Simulation summary

formula	symmetry	system	functional	remark	result	experiment
monoclinic CsRbGe2I6	Pm	-	DFT-PBEsol	-	polycrystalline transverse sound velocity 0.858 km s⁻¹; ΘD (elastic) 82.58 K	-
PdNiAl4	P4/mmm	-	DFT (LDA)	doubtful: it includes the strain energy of another functional's geometry	ΔEf -0.4 eV atom⁻¹	-
Ga3AlN4	P3m1	+2% uniaxial strain along [0001]	PET-OMat-S (machine-learned potential)	-	energy difference ΔE with respect to the unstrained lattice 4.655 meV per atom; uniaxial stress (+ tensile, − compressive) 6.591 GPa	-
PbFCl-type BaFCl	-	-	DFT-PBE	-	volume 24 Å^3/atom	volume 23.56 Å³/atom (diffraction)
trigonal Mg2Br3I	P3m1	-	PBE+D3(BJ)	-	ΔEf -1.6 eV atom⁻¹	-
rhombohedral Li2TaNbO6	R-3	-	DFT-PBEsol	doubtful	orientationally averaged effective hole mass (harmonic average) 1.676 m_0	-
tetragonal LuTaO4	P-4m2	-	MACE-MPA-0 (machine-learned potential)	-	volume 11 Å^3/atom	LuTaO4 (P2/c): volume 11.92 Å³/atom (diffraction)
zinc-blende HfC	-	+1.5% strain applied along the [001] axis	DFT-PBE	doubtful: the gap is so narrow that the bands may be inverted	CBM effective mass 0.45 m_0	-